First-principles data

1. Ga4PAs3 in I-42m: PET-OMAD-S (machine-learned potential) volume per atom 22.0 A^3/atom
2. tetragonal Pb$_{2}$Se$_{2}$SnTe in I4mm: DFT-PBE volume per atom 31.6 A^3/atom
3. AsP4TaO10 in Pc: MACE-MPA-0 (machine-learned potential) volume per atom 15.1 A^3/atom
4. CoCu4IrMoW in Amm2, under biaxial strain of -1% in the (001) plane: PET-OMat-S (machine-learned potential) volume per atom 13.1 A^3/atom
5. orthorhombic SiTi in Cmmm, [001] axis strained uniaxially by +0.8%: DFT (LDA) volume per atom 13.8 A^3/atom
6. trigonal BN$_{2}$Sb in P$\bar{3}$m1, [0001] axis strained uniaxially by +1.5%: rev-vdW-DF2 volume per atom 14.3 A^3/atom
7. demicheleite-(Br) (BiSBr) in Pnma, -2% biaxial strain in the (010) plane: PET-MAD-S 1.6+D3(BJ) (machine-learned potential) volume per atom 26.7 A^3/atom; vs lab value: unstrained BiSBr (Pnma): volume 26.00 Å³/atom (diffraction)
8. rhombohedral Al$_{3}$GaO$_{6}$ in R$\bar{3}$, [11$\bar{2}$0] axis strained uniaxially by -1%: PET-OMAD-S (machine-learned potential) volume per atom 8.8 A^3/atom
9. trigonal MoSTe in P3m1, +1.6% (0001) biaxial strain: PBE+D3(BJ) volume per atom 21.0 A^3/atom
10. cubic Ag in Im$\bar{3}$m: DFT (LDA) volume per atom 16.1 A^3/atom; vs lab value: Ag (Fm-3m): volume 17.05 Å³/atom (293 K, diffraction)
11. rhombohedral C$_{2}$GeSi$_{2}$ in R3m, -0.8% (0001) biaxial strain: DFT-PBEsol volume per atom 12.2 A^3/atom
12. trigonal Cd$_{4}$Hg$_{2}$SSe$_{5}$ in P3m1, [0001] axis strained uniaxially by +1%: DFT-r2SCAN volume per atom 28.7 A^3/atom